Computed values

Ca1 F2 (Fm3̄m, No. 225), ε_biax = +2% in the (111) plane by PET-OMat-S (machine-learned potential) → volume per atom 14.3 A^3/atom [experimental value: unstrained Ca1 F2 (Fm-3m): volume = 13.59 Å³/atom (diffraction)]
MgCdGe2O6 (R3) by LDA → volume per atom 10.2 A^3/atom
N4 Nb2 Ti1 Zr1 (P4mm, No. 99) by r2SCAN → volume per atom 10.8 A^3/atom
hcp Mg by PW91 → volume per atom 22.9 A^3/atom [experimental value: volume = 23.79 Å³/atom (diffraction)]
O2 Sn1 (I4̄2d, No. 122) by MACE-MPA-0 (machine-learned potential) → volume per atom 22.9 A^3/atom [experimental value: O2 Sn1 (P42/mnm): volume = 11.92 Å³/atom (diffraction)]
ZrOs (Pm-3m) by MACE-MPA-0 (machine-learned potential) → volume per atom 17.8 A^3/atom [experimental value: volume = 17.37 Å³/atom (diffraction)]
Rh1 Te1 (P6₃/mmc, No. 194) by PBE → volume per atom 20.6 A^3/atom [experimental value: volume = 19.51 Å³/atom (diffraction)]
delafossite YCuO2 (R-3m) by MACE-MPA-0 (machine-learned potential) → volume per atom 15.9 A^3/atom